Within r2SCAN+SOC, tetragonal SrMgPd2Zn (space group I-4m2, no. 119) is found to have a D(E) averaged from about 0.2 eV below to about 0.2 eV above E_F of 0.347 states/eV per atom. tetragonal Nb4WMo3 (space group P4/mmm, no. 123) was studied in PBEsol, where its volume equals 16.4 Å^3/atom. YAg2Ga2 (space group I4/mmm) was studied in HSE06, where its volume equals 19.8 Å^3/atom. Within PBEsol, tetragonal silver indium sulfide (space group P-4m2, no. 115) is found to have an E_f of -0.42 eV per atom. Within r²SCAN, beta-zirconium monosilicide is found to have a lattice constant a of 3.770 Å, a lattice parameter b of 9.945 Å, a lattice parameter c of 3.759 Å, a theoretical density of 5.623 g/cm³, a mean NN distance of 2.590 Å and a shortest Si–X distance (X in the first shell) of 2.436 Å. As measured, it has a = 3.752, b = 9.9, c = 3.749 Å (powder, Debye-Scherrer X-ray diffraction, on the paper's own axes). As measured, ZrSi (FeB type, Pnma) has a density of 5.65 g/cm³ (x-ray). trigonal Ga2AlBSb4 (space group P3m1, no. 156) (biaxially strained by +2% in the (0001) plane) was studied in r²SCAN, where its volume equals 27.2 Å^3/atom. Within HSE06, NiAs-type titanium monoselenide (space group P63/mmc, no. 194) (biaxially strained by +1% in the (11-20) plane) (remark: doubtful) is found to have an average Fermi velocity of 3.259 10⁵ m/s. Within PBEsol, tetragonal LaCo2Sn2B (space group P4/mmm, no. 123) (remark: doubtful: it relaxed to a cell whose proportions differ from the given one's by over 8%) is found to have a transverse wave speed c_T in a polycrystalline solid of 2.745 km s⁻¹ and a Debye temperature Θ_D from the average sound velocity of 355.4 K. Within HSE03, AlTlBi2 (space group I-42d) is found to have a calculated E_gap of 0.00 eV. Within PBEsol, tetragonal Ti3MoSi2 (space group P4/mmm, no. 123) is found to have a c-axis resistivity scaling figure of merit (ρ_0λ) of 15.23 10⁻¹⁶ Ω m². Within r²SCAN, rhombohedral Pb3SnS3Se (space group R3m, no. 160) (remark: doubtful) is found to have an electron effective mass m* of 0.14 m0. Within HSE06, Ag2MnSnSe4 (space group I-42m) is found to have a total magnetic moment per atom of 0.62 μB per atom. orthorhombic NbMo2Ru (space group Ama2, no. 40) was studied in r²SCAN, where its D(E) averaged from about 0.2 eV below to about 0.2 eV above E_F equals 0.942 states/eV per atom. Within Stillinger-Weber (force field), Cd3HgZn3S7 (space group R3m) is found to have a polycrystalline shear modulus in the Voigt-Reuss-Hill approximation of 36.10 GPa, a modulus of elasticity (Hill average) of 93.90 GPa, a stiffness matrix element C11 of 134.5 GPa, a stiffness matrix element C12 of 52.71 GPa, a stiffness matrix element C13 of 49.90 GPa and a stiffness matrix element C33 of 131.9 GPa. Within r²SCAN, rhombohedral ZrHfC2 (space group R3m, no. 160) is found to have a lowest zone-centre optic mode frequency (negative when imaginary) of 60.09 1/cm. Within LDA, cubic Pt7In (space group Fm-3m, no. 225) is found to have an E_f of -0.19 eV per atom. monoclinic NiPt5Cu4Ga2 (space group C2/m, no. 12) (external pressure of 4 GPa) was studied in r²SCAN, where its D(E) averaged from about 0.4 eV below to about 0.4 eV above E_F equals 0.399 states/eV per atom. Within SevenNet-l3i5 (machine-learned potential), hexagonal Hf2TiMnAl3 (space group P6mm, no. 183) is found to have a volume of 17.3 Å^3/atom. cubic Ni6Zn2N (space group Fm-3m, no. 225) was studied in r2SCAN-L, where its volume equals 10.7 Å^3/atom. Within SevenNet-l3i5 (machine-learned potential), tetragonal PrSF (space group P4/nmm, no. 129) is found to have a lowest zone-centre optic mode frequency (negative when imaginary) of 84.25 1/cm. Within N12, hexagonal TaAu5 (space group P-62m, no. 189) is found to have a volume of 17.1 Å^3/atom. Within PBEsol, tetragonal SrYRu2Si2 (space group P4mm, no. 99) (same cell size and shape as LaYRu2Si2) is found to have a D(E) averaged from about 0.2 eV below to about 0.2 eV above E_F of 0.743 states/eV per atom, an intraband plasma frequency ω_p (isotropic average) of 2.792 eV, an ab-plane unscreened plasma frequency of 2.667 eV, a Drude ħω_p (c-axis component) of 3.028 eV, a direction-averaged ρλ of 17.27 10⁻¹⁶ Ω m² and a (ρλ)_ab of 18.31 10⁻¹⁶ Ω m². orthorhombic Pt10CuNi (space group Imm2, no. 44) was studied in optPBE-vdW, where its total magnetic moment per atom equals 0.00 μB per atom. Within PBEsol, hexagonal SiGe (space group P-6m2, no. 187) is found to have a volume of 21.3 Å^3/atom.